Calculated properties

PBEsol run on CuSbF₄ [Cmmm, no. 65], at 8 GPa finished: lattice constant b = 6.686 Å, lattice constant c = 3.706 Å, density = 5.412 g/cm³, mean distance to the nearest neighbour = 2.029 Å
PBEsol run on AlB2N2P [Imm2] finished: lattice constant b = 4.218 Å, lattice constant c = 14.54 Å, density = 2.277 g/cm³, mean distance to the nearest neighbour = 1.601 Å
rev-vdW-DF2 run on CdBeH₂F₂ [Cmmm, no. 65] (remark: doubtful) finished: lattice constant b = 6.757 Å
r²SCAN run on PtSn₄ [Ccce, no. 68] finished: lattice constant b = 11.46 Å, density = 9.305 g/cm³, mean distance to the nearest neighbour = 2.801 Å, shortest distance from Sn to its first shell of neighbours = 2.801 Å, longest distance from Sn to its first shell of neighbours = 2.814 Å; vs experiment: a = 6.426, b = 11.381, c = 6.397 Å (diffraction, on the paper's own axes)